First-principles data

| Crystal | Space group | Theory | Result | experiment |
|---|---|---|---|---|
| InSe3 | No. 1 | HSE06+D3 | calculated smallest direct gap 1.56 eV; calculated band-gap energy (incl. SOC) 1.37 eV; density 5.32 g/cm3; signed distance to the hull of all other phases (positive above) 61 meV/atom | - |
| Pb2Te3 | C2/c | HSE06 | calculated smallest direct gap 0.84 eV | - |
| HfZr2N4 | No. 63 | r²SCAN | calculated smallest direct gap 0.48 eV | - |
| CaMgO2 | No. 166 | HSE06 | calculated smallest direct gap 6.05 eV | - |
| SrLaGaO4 | No. 63 | HSE06 | calculated smallest direct gap 4.91 eV; calculated band-gap energy (incl. SOC) 4.84 eV; density 6.44 g/cm3; signed distance to the hull of all other phases (positive above) 35 meV/atom | SrLaGaO4 (K2NiF4 type, I4/mmm): density = 6.388 g/cm³ |
| MgSn2O5 | Cmcm | HSE06 | calculated smallest direct gap 3.82 eV; calculated band-gap energy (incl. SOC) 3.65 eV | - |
| half-Heusler YPtSb | - | HSE06 | calculated smallest direct gap 0.79 eV | band gap = 0.16 eV (high-temperature resistivity) |
| BaGa2O3S | No. 44 | HSE06 | calculated smallest direct gap 4.36 eV; density 4.82 g/cm3; signed distance to the hull of all other phases (positive above) 7 meV/atom | - |